First-principles data

With PBEsol, we obtain for CuCoCl3Br (P1) a formation energy of -0.54 eV per atom.
With MACE-MPA-0 (machine-learned potential), we obtain for ZnHg₂Cd₂Te₅ (I4̄m2) a frequency of the lowest Γ-point optical mode (negative values denote imaginary frequencies) of 24.17 cm⁻¹.
With PBEsol, we obtain for BiTiO₃ (Pm3̄m) a cell volume per atom of 12.1 Å^3/atom.
With r²SCAN, we obtain for Co3GaAl2 (I4/mmm) (I4/mmm order with 56% unlike pairs) a theoretical density of 7.353 g/cm3, an average distance from each atom to its closest neighbor of 2.445 Å, an a of 3.997 Å and a length of lattice vector c of 16.99 Å.
Calculations on LiYO₂ (P6₃/mmc) with LDA yield an effective mass of electrons of 0.50 m₀.
Calculations on rhombohedral UCaO₄ with HSE06 (remark: doubtful: it includes the strain energy of another functional's geometry) yield a formation energy of -3.37 eV per atom. Experimentally, it has a formation enthalpy of -2002 kJ/mol.
Calculations on HgCdZn₂Se₄ (I4̄2m) with PBEsol yield a Debye characteristic temperature from elastic data of 206.4 K.
With LDA+U, we obtain for Sn₂Mn₂Tm (I4/mmm) an electronic DOS in a window of about ±0.2 eV centered on the Fermi energy of 1.201 states/eV per atom, a spin polarization P close to the Fermi level of -57.14 % and a largest atomic spin magnetic moment of 2.326 Bohr magnetons.